compound  space group  case  observed  method  remark  result
rhombohedral AlYO3  R-3  -  AlYO3 (P63/mmc): volume = 12.34 Å³/atom (diffraction)  PBEsol  -  V/N 11.2 Å3/atom
cubic LaAlO3  Pm-3m  +4.5% biaxial strain in the (111) plane  -  PET-MAD-S 1.6 (machine-learned potential)  without LO-TO splitting  highest phonon wavenumber at q = 0 (without LO–TO splitting) 582 1/cm
monoclinic Ge3Hf3N8  Pm  -  -  PBEsol  -  effective mass of electrons 0.30 mₑ
tetragonal ordered InP0.2As0.8  I-4m2  -  -  AM05  doubtful: it includes the strain energy of another functional's geometry  ΔH_f -0.21 eV/atom
HfZrN2  P4/nmm  +1% biaxial strain in the (001) plane  -  PBE  -  calculated band gap E_g 0.00 eV
tetragonal AlIn4PSb4  P4mm  -  -  PBEsol  -  V/N 25.8 Å3/atom
hexagonal MoLu2N2O2  P-6m2  -  -  PBEsol  -  DOS near E_F (about ±0.2 eV) 0.304 states/eV per atom; highest spin magnetic moment among all atomic sites 0.577 μB
tetragonal GaP  P4/mmm  -  -  PBEsol  -  DOS near E_F (about ±0.2 eV) 0.483 states/eV per atom; average electron speed at the Fermi level 11.74 10⁵ m/s